Computed values

TiVRu4Ni2 in Cmmm / PBEsol / volume 13 A^3/atom
Pb6Se5Te in C2/m / PBEsol / volume 29 A^3/atom
Hf6MoAl in I4/mmm / PBEsol / volume 20 A^3/atom
FeCo4Pt5 in Pmmm / MACE-MPA-0 (machine-learned potential) / volume 14 A^3/atom
copper(II) aluminate spinel / MACE-MPA-0 (machine-learned potential) / volume 10 A^3/atom [measured: volume = 9.33 Å³/atom (diffraction)]
InGaAl2P2SbAs in Cm / r2SCAN / volume 24 A^3/atom
K4FeOsRu2O12 in R3m / PET-OMat-S (machine-learned potential) / volume 12 A^3/atom
VCr2Mn3 in P4/mmm / r²SCAN+rVV10 / volume 11 A^3/atom
CsKSiH6 in F-43m / PET-OMat-S (machine-learned potential) / volume 16 A^3/atom
Mg2NbIr in F-43m / r2SCAN / volume 16 A^3/atom
Cd4ZnSeTe4 in Cm / PBEsol / volume 32 A^3/atom
Ca2Ag4Sn3Ge in Amm2 / PBEsol / volume 23 A^3/atom
rutile MoO2 in P42/mnm / r2SCAN / volume 11 A^3/atom [measured: volume = 11.02 Å³/atom (diffraction)]
zinc-blende iron mononitride in F-43m / r2SCAN / volume 9 A^3/atom [measured: volume = 9.99 Å³/atom (diffraction)]
potassium hafnium fluoride in P-62m / optB86b-vdW / volume 14 A^3/atom
Zr2Sn in I4/mcm / r2SCAN / volume 23 A^3/atom